Calculated properties

Crystal; Symmetry; Case; Functional; Remark; Result; experiment
TaTi3Si4; Pmmm; at 4.5 GPa; DFT (PBEsol); -; V/N 14 Å³ per atom; -
Ga4Te2SeS; No. 156; +1.2% biaxial strain in the (0001) plane; PBE+D3(BJ); -; "lattice constant a 3.949 angstrom; c 15.88 angstrom; ρ_calc 4.994 g/cm3; mean NN distance 2.504 angstrom; distance from sulfur to the closest atom in its first coordination shell 2.451 angstrom; first-shell S bond distance (max.) 2.451 angstrom"; -
ZnC2Se2; No. 7; -1.2% biaxial strain in the (010) plane; DFT (PBEsol); -; "strain-induced change in total energy 2.190 meV/atom; mean in-plane stress σ_∥ (positive = tensile) -1.435 GPa"; -
HfSiC2; No. 8; -; SevenNet-0 (machine-learned potential); without LO-TO splitting; highest optical phonon frequency at Γ 760 1/cm; -
ordered Ga0.5Al0.5As; No. 156; at 1 GPa; PBE+D4; -; directional harmonic mean hole mass ⟨1/m_h*⟩⁻¹ 0.150 m0; -
Ca6Sb3Br2Cl; No. 157; -; r2SCAN meta-GGA; -; ΔH_f -1.7 eV/atom; -
zincblende boron nitride; -; at 4.5 GPa; DFT (PBE); -; V/N 6 Å³ per atom; BN (F-43m) at ambient pressure: volume 5.91 Å³/atom (diffraction)
gallium(II) selenide (GaSe); -; two-dimensional crystal, +2.4% biaxial strain in its plane; DFT (PBEsol); -; electron affinity χ 4.2 eV; -